We ran SevenNet-0 (machine-learned potential) on AlSc2InN4 (P4/mmm) and found that its V/N is 11 Å³ per atom. We ran SevenNet-0 (machine-learned potential) on AgP$_2$Ta (R$\bar{3}$m, no. 166) (pressure: 10 GPa) and found that its V/N is 16 Å³ per atom. We ran DFT (PBEsol) on Hf$_7$Si$_8$Zr (Pmmm, no. 47) (pressure: 4 GPa) and found that its electronic density of states near the Fermi level (within about 0.4 eV) is 0.472 states/eV per atom. We ran PET-OMat-S+D3(BJ) (machine-learned potential) on AgHf$_2$IrSn$_2$ (R3m, no. 160) (-1.6% uniaxial strain parallel to [1$\bar{1}$00]) and found that its V/N is 21 Å³ per atom. We ran rSCAN on NbP (Fm$\bar{3}$m, no. 225) and found that its electronic density of states near the Fermi level (within about 0.2 eV) is 0.671 states/eV per atom. In the lab, WSe2 (P63/mmc) shows a band gap of 1.16 eV (single crystal, indirect, photocurrent spectroscopy). When 2H-WSe2 (P63/mmc) is calculated with DFT (LDA), the theoretical bandgap is 0.9 eV. When a sheet of ZrS2 (+1% uniaxial strain along a shortest lattice vector) is calculated with DFT (r2SCAN), the energy relative to the unstrained structure is 0.893 meV atom⁻¹ and the uniaxial stress (tension positive) is 0.768 N/m. We ran HSE06@PBE on AlGaIn2N4 (P3m1) (20% unlike-species pairs, P3m1 ordering) and found that its theoretical bandgap is 1.1 eV. As measured, SnTe (Fm-3m) has a shear modulus of 20.8 GPa (isotropic average of measured elastic constants), a Young's modulus of 51.2 GPa (ultrasonic pulse echo), a C11 of 109.3 GPa (cubic, 293 K), a C12 of 2.1 GPa (cubic, 293 K), a C44 of 11.72 GPa (298 K) and a Poisson's ratio of 0.267 (isotropic average of measured elastic constants). When rock-salt SnTe (Fm$\bar{3}$m, no. 225) is calculated with DFT (LDA), the Voigt–Reuss–Hill shear modulus is 32.16 GPa, the Hill Young's modulus E$_H$ is 79.98 GPa, the C11 is 148.7 GPa, the C12 is 3.60 GPa, the C44 is 17.32 GPa and the ν$_{VRH}$ is 0.243. We ran DFT (LDA) on SiGe (R-3m) (+0.5% uniaxial strain along [0001]) and found that its energy relative to the unstrained structure is 0.257 meV atom⁻¹ and its uniaxial normal stress (compression negative) is 0.821 GPa. When CdTe$_4$Zn$_3$ (P6$_3$mc, no. 186) is calculated with DFT (LDA), the theoretical bandgap is 1.1 eV. We ran LAK on InB2N3 (Cm) and found that its theoretical minimum direct band gap is 3.016 eV. When InGaP2 (P3m1) (+0.8% uniaxial strain along [0001]) is calculated with DFT (LDA), the energy relative to the unstrained structure is 0.628 meV atom⁻¹ and the uniaxial normal stress (compression negative) is 1.211 GPa. When N$_2$SnZn (P$\bar{4}$m2, no. 115) is calculated with PBE+D3, the Voigt–Reuss–Hill shear modulus is 65.78 GPa, the Hill Young's modulus E$_H$ is 168.6 GPa, the C11 is 250.5 GPa, the C12 is 47.54 GPa, the C13 is 99.68 GPa and the C33 is 165.4 GPa. In experiments on Ge (Fd-3m), the highest zone-centre phonon is 301 cm⁻¹ (diamond type, Raman scattering). We ran AM05 on diamond-cubic Ge (Fd$\bar{3}$m, no. 227) (remark: without LO-TO splitting) and found that its highest optical phonon frequency at Γ is 284 cm⁻¹. We ran DFT (PBE) on Al$_2$Ba$_3$C$_2$Hf$_3$ (P$\bar{4}$m2, no. 115) and found that its V/N is 25 Å³ per atom.